Computed values

compound & space group & case & method & remark & result & lab value \\
\hline
Al$_{3}$NiPtCo & Amm2, orthorhombic & - & GGA-PBEsol & - & net magnetic moment 0.11 μB/atom & - \\
WFe$_{2}$ Laves phase & - & manganese at the iron position (site 1 of 2), 4.17% Mn-doped & GGA-PBEsol & doubtful & density of states within about 0.4 eV of the Fermi level 1.174 states/eV per atom; spin polarisation near the Fermi level 4.60 %; net spin moment of the cell 13.34 μB; largest spin moment on one atom 1.156 μB & - \\
rhombohedral chromium(III) bromide & - & - & rev-vdW-DF2 & - & calculated band gap 1.32 eV & optical gap = 1.48 eV (1.6 K, photoluminescence) \\
In$_{3}$Ni$_{2}$ & P$\bar{3}$m1, trigonal & - & GGA-PBE & - & density of states within about 0.2 eV of the Fermi level 0.351 states/eV per atom & - \\
dicalcium germanide & I4/mmm, tetragonal & with +1.5% equibiaxial strain applied parallel to (001) & GGA-PBE & - & lattice constant a 5.174 Å; lattice constant c 7.170 Å & - \\
SnSb2Te4 & - & Bi substituting for Sb in a sheet, 1 in 8 & WC & - & ionization energy 4.99 eV & - \\
In2Al3P5 & Imm2 & (100) surface, 8.0 Å film & GGA-PBEsol & - & calculated band gap 1.45 eV & - \\
GeZrO$_{4}$ (100) & Cmmm, orthorhombic & 9.9-Å-thick slab & MACE-MPA-0 (machine-learned potential) & - & surface energy 0.77 J/m2 & - \\